First-principles data

Within PBE, a sheet of ordered Mo0.75W0.25Te2 is found to have a nearest-neighbor distance averaged over all atoms of 2.744 Å, a thickness excluding van der Waals radii of 4.148 Å, a unit-cell parameter a of 6.936 Å, a lattice constant b of 12.69 Å, an average distance from Mo to its 8 nearest neighbors of 2.796 Å and an average distance from W to its 8 nearest neighbors of 2.796 Å. Within PBE, a (001) film of HfO2 (hafnium oxide) (about 8 Å thick, with Ti for the outermost Hf) is found to have an electron affinity (EA) of 4.06 eV. The neutral Ga_i defect in InGaSSe in P-6m2 (32-atom cell, from the pure elements) was studied in SevenNet-l3i5+D3(BJ) (machine-learned potential), where its energy of formation equals 0.24 eV. Within RPBE, Pd3Sb2Se2 in C2/m is found to have a volume per atom of 22.2 Å³ per atom. Within LDA, the Ni_Co defect in FeCo2Pt in C2/m (5.56% Ni) is found to have a unit-cell parameter a of 8.325 Å, a lattice constant b of 2.580 Å, a unit cell dimension c of 4.396 Å, a mean dopant-site bond length (CN = 12) of 2.545 Å and an atomic volume change ΔΩ/Ω_0 of -0.021 %. Within PBE+D3(BJ), the Sb_Nb defect in NbMo3Se8 in P-6m2 (1 in 4) is found to have a unit-cell parameter a of 3.328 Å, a unit cell dimension c of 25.45 Å, a mean dopant-site bond length (CN = 6) of 2.736 Å and an atomic volume change ΔΩ/Ω_0 of 1.396 %. TiNbN2 in P4/mmm was studied in PBEsol, where its average DOS within approximately ±0.4 eV of the Fermi level equals 0.459 states/eV per atom. Within PBE+D3(BJ), a sheet of rhombohedral Sb2Se3 in R-3m (1 layer) is found to have a cleavage energy E_cl of 0.42 J/m^2. Within PBEsol, the (001) surface plane of MoAl12 in Im-3 (3.8 Å film) is found to have an average DOS within approximately ±0.2 eV of the Fermi level of 0.693 states/eV per atom. Within WC, the (010) surface plane of Ge5Si in Imm2 (18.2 Å film, hydrogen-capped) is found to have an electron affinity (EA) of 3.76 eV. The (11-20) surface plane of TaW2C3 in P-6m2 (5.9 Å film) was studied in r²SCAN, where its WF equals 4.46 eV. Within MACE-MPA-0 (machine-learned potential), SrCa3Zn2N4 in Amm2 is found to have a G_VRH of 40.75 GPa, a polycrystalline Young's modulus (Hill) of 104.2 GPa, a highest zone-center phonon frequency of the computed cell of 674.7 1/cm, a ΔE_mix vs. I4/mmm Ca2ZnN2 and I4/mmm Sr2ZnN2 of 25.31 meV/atom, a Poisson's ratio (Voigt–Reuss–Hill average) of 0.279 and a v_L (polycrystal) of 5.887 km/s. ordered Bi2Se1.5Te1.5 in C2/m was studied in PBE+D3(BJ) (remark: doubtful: the gap is so narrow that the bands may be crossed or inverted), where its computed band gap equals 0.11 eV. Within PBE+D3(BJ), TiSnS2Se2 in P2/m is found to have a unit-cell parameter a of 5.682 Å, a lattice constant b of 3.577 Å, a unit cell dimension c of 6.452 Å, a mass per unit volume of 4.923 g cm⁻³, a nearest-neighbor distance averaged over all atoms of 2.527 Å and an interaxial angle β in the conventional cell of 91.87 deg. A (001) film of ZnWO4 (zinc tungstate) (about 7 Å thick, with Se for the outermost O) was studied in PBEsol, where its electron affinity (EA) equals 4.43 eV. TiNiSi4 in R-3m was studied in PBEsol, where its unit-cell parameter a equals 3.642 Å, its unit cell dimension c equals 22.65 Å, its mass per unit volume equals 4.191 g cm⁻³, its nearest-neighbor distance averaged over all atoms equals 2.354 Å and its shortest interatomic distance d_min equals 2.285 Å. PdAuCuSn2 in P3m1 was studied in PET-OMAD-S (machine-learned potential), where its volume per atom equals 18.6 Å³ per atom. Within MACE-MPA-0 (machine-learned potential), TiSnO4 in I-4m2 is found to have a ΔE_mix vs. I41/amd SnO2 and I41/amd TiO2 of 40.30 meV/atom. Within HSE06, Pb2HfTiO6 in P4mm is found to have a computed band gap of 3.55 eV. The (11-20) surface plane of ordered In0.5Ga0.5Sb in P3m1 (8.9 Å film) was studied in PBEsol, where its nearest-neighbor distance averaged over all atoms equals 2.682 Å, its film thickness t from the outermost nuclear positions equals 7.546 Å and its shortest interatomic distance d_min equals 2.616 Å. Within r²SCAN, the (001) surface of δ′-Ti2N in I41/amd (4.4 Å film) is found to have an average DOS within approximately ±0.2 eV of the Fermi level of 0.510 states/eV per atom. Within HSE06@PBE, defect chalcopyrite zinc aluminum selenide is found to have a computed band gap of 3.03 eV. As measured, it has a band gap of 3.52 eV (13 K, optical energy gap). Within PBE, the neutral Si_Ge defect in ordered Ge1.5Si1.5N4 in P-6 (28-atom cell) is found to have a mean radial displacement of the defect's first coordination shell (positive outward) of -0.085 Å and a maximum change in position of a host atom of 0.091 Å. Within PBE, the (11-20) surface of CdPbSeTe in P3m1 (9.2 Å film) is found to have a computed band gap of 1.30 eV.